Computed values

CoNi2Si6 (space group #164), neutral antisite Co on the Si sublattice (Co_Si) (next to 4 Ni), vs. pure elements, 36 atoms/cell by MACE-MPA-0 (machine-learned potential) => defect formation energy -0.08 eV
CuAu-ordered Ga2PAs, neutral P-site vacancy (V_P), vs. pure elements, 32 atoms/cell by AM05 (remark: doubtful: it includes the strain energy of another functional's geometry) => defect formation energy 3.49 eV
HfPtSe2Te2, neutral antisite Te on the Se sublattice (Te_Se) (next to 1 Hf and 2 Pt) in a sheet, 36-atom host supercell by r2SCAN+D3(BJ)-ATM => density of states within about 0.4 eV of the Fermi level 0.204 states/eV per atom
Ge3Si (space group C2/m), (100) surface, 19.5 Å film, hydrogen-capped by PBEsol => ionization energy 4.40 eV
CdZnSn2O6 (space group R3) by PBE => bulk modulus 129 GPa
Si3C (space group P-4m2), Ga substituting for Si (next to 4 Si), under +1.2% of biaxial strain in the (001) plane, 1 in 24 by rev-vdW-DF2 => substitution energy 0.74 eV
TiSi3O8 (space group #71) by LDA (remark: doubtful: it includes the strain energy of another functional's geometry) => energy of formation -3.07 eV/atom
Y2TeO6 (space group #148), neutral H interstitial (H_i), vs. pure elements, 36 atoms/cell by SevenNet-l3i5 (machine-learned potential) => defect formation energy -0.12 eV
CdZnAs2S6 (space group #5) by PBE+D3(BJ) => volume 21.5 Å³/atom
Ag2ReTcO8 (space group #82) by PBEsol (remark: doubtful) => hole mass (harmonic mean over directions) 3.324 m_e
In5GaTe2Se4 (space group #8), freestanding sheet, N = 2 layers by PET-OMat-S+D3(BJ) (machine-learned potential) => cleavage energy 0.32 J/m2
1T-HfS2 (space group P-3m1), sheet, 4 layers by HSE06@PBE => calculated band gap 1.99 eV; vs lab value: bulk HfS2 (1T layered, P-3m1): band gap 2.0 eV
Cd2SSe (space group #123), (110) facet, 13.8 Å thick by PBEsol => mean distance to the nearest neighbour 2.702 Å, distance between the film's outermost nuclei 11.44 Å, shortest distance between two atoms 2.594 Å
Pt2Ni3 (space group #12), (100) facet, 11.2 Å thick by PBE => work function 5.24 eV
Zr2GeSiO8 (space group #44) by LDA => energy of formation -2.99 eV/atom
NaCl-type AgCl, Pb-on-Ag substitution (Pb_Ag), 1/16 substitution by TPSS (remark: doubtful: it includes the strain energy of another functional's geometry) => substitution energy -0.01 eV
KSrCO3F (space group P-6m2), (11-20) surface, 7.8 Å film by r2SCAN => mean distance to the nearest neighbour 1.824 Å, distance between the film's outermost nuclei 7.394 Å, shortest distance between two atoms 1.261 Å
wurtzite LiCl, (10-10) facet, 6.8 Å thick by HSE06 => calculated smallest direct gap 7.097 eV; vs lab value: bulk LiCl (Fm-3m): band gap 9.4 eV
CsI, thin (001)-oriented layer, approximately 8 Å thick, with K on the outermost Cs sites by PBE => ionization energy 5.72 eV
WMoS3Te (space group #156), Sb-on-Te substitution (Sb_Te), 1/4 substitution by HSEsol (remark: doubtful) => net spin moment of the cell 0.499 μB, largest spin moment on one atom 0.060 μB
Ti3MoSi4 (space group Pmmm), Nb substituting for Mo, under -1.5% of biaxial strain in the (010) plane (on the ordered crystal's own axes), 1 in 4 by r2SCAN => substitution energy -0.40 eV
Ni2SiGe (space group #26), (010) facet, 17.3 Å thick by r2SCAN => work function 4.38 eV
FeCo2NiB4 (space group #38), neutral B-site vacancy (V_B) (next to 2 B, 3 Co, 2 Fe and 2 Ni), 24-atom host supercell by r2SCAN (remark: doubtful) => mean outward shift of the defect site's first shell of neighbours -0.004 Å, largest shift of a host atom 0.083 Å
NaBi3 (space group #194), (0001) facet, 11.2 Å thick by AM05 => work function 3.47 eV